crystal; symmetry; system; method; remark; atomic volume [A^3/atom]; observed
trigonal AlW2NbN4; P3m1; -; PET-OMat-S (machine-learned potential); -; 11.9; -
hexagonal Ag3Zr; P6_3/mmc; -; r²SCAN+SOC; -; 18.6; -
orthorhombic NiCoTi; Imma; -; r2SCAN; doubtful; 12.3; -
trigonal InLi2O2F; P-3m1; -; r2SCAN; -; 10.1; -
rhombohedral RuBaF6; R-3m; -; optPBE-vdW; -; 15.0; -
monoclinic NiTiZr2Si4; Pm; -; PBEsol; -; 15.2; -
TiNb2Mn3; P4/mmm; +1% uniaxial strain along [100]; PBEsol; -; 13.6; -
Al5NP4; R3m; -; GFN1-xTB (tight binding); -; 19.8; -
rhombohedral ordered AlTe0.25Se0.25S0.5; R3m; at 1 GPa; HSE06+D3(BJ); -; 23.0; -
B19 nitinol; -; -; r2SCAN; -; 13.4; TiNi (P21/m): volume 13.64 Å³/atom (diffraction)
monoclinic PbRbSbBr4Cl2; C2; -; HSE06; -; 40.1; -
tetragonal InPO4 (indium phosphate); I-4; -; HSE06; -; 18.1; InPO4 (Cmcm): volume 11.75 Å³/atom (diffraction)